{"formula": "Li3HoO3", "sg": "R-3c", "xc": "DFT-r2SCAN", "calculated density [g cm⁻³]": 5.43}
{"formula": "U2SbN2", "sg": "I4/mmm", "xc": "DFT-r2SCAN", "calculated density [g cm⁻³]": 11.04, "energy above the convex hull of competing phases [meV atom⁻¹]": -167, "E_coh [eV per atom]": 6.10, "D(E_F) [per eV per atom]": 0.47, "measured": "density 11.116 g/cm³ ((Na0.25Bi0.75)2O2Cl type, X-ray density)"}
{"formula": "TlCrBrCl2", "sg": "Cmcm", "xc": "DFT-r2SCAN", "E_form [eV per atom]": -1.2}
{"formula": "Ti2MoAl", "sg": "Fm-3m", "xc": "r2SCAN with the coupling to phonons", "γ (r2SCAN) [mJ/(mol K²)]": 10.88}
{"formula": "La2FeReN6", "sg": "Fm-3m", "xc": "DFT-r2SCAN", "average volume per atom [Å³ per atom]": 12}
{"formula": "CaCu5-type YFe5", "xc": "DFT-r2SCAN", "average volume per atom [Å³ per atom]": 15, "measured": "volume 13.90 Å³/atom (diffraction)"}
{"formula": "LaFeNi8Si4", "sg": "I4/mcm", "xc": "DFT-r2SCAN", "calculated energy gap [eV]": 0.0}
{"formula": "KFeTe2", "sg": "C2/m", "xc": "DFT-r2SCAN", "net magnetic moment μ [μB per atom]": 0.0}
{"formula": "LiCa4MnOs2O12", "sg": "P2_1/c", "xc": "r2SCAN+U", "maximum magnetic moment on an individual atom [μB]": 3.19, "μ_0M_s [T]": 0.00, "FM stabilisation energy against the most favourable competing order [meV per magnetic atom]": -26}
{"formula": "CsKTe", "sg": "Pnma", "xc": "DFT-r2SCAN", "E_form [eV per atom]": -1.3}
{"formula": "LuBiO3", "sg": "Pnma", "case": "gap: HSE06, wavelength: 589, thickness: 500", "xc": "r2SCAN with independent particles and HSE06's gap, at long wavelengths", "independent-particle refractive index in the long-wavelength limit": 2.28, "independent-particle birefringence Δn in the long-wavelength limit": 0.064}
{"formula": "half-Heusler MgPtSb", "sg": "F-43m", "xc": "DFT-r2SCAN", "B_0 [GPa]": 105}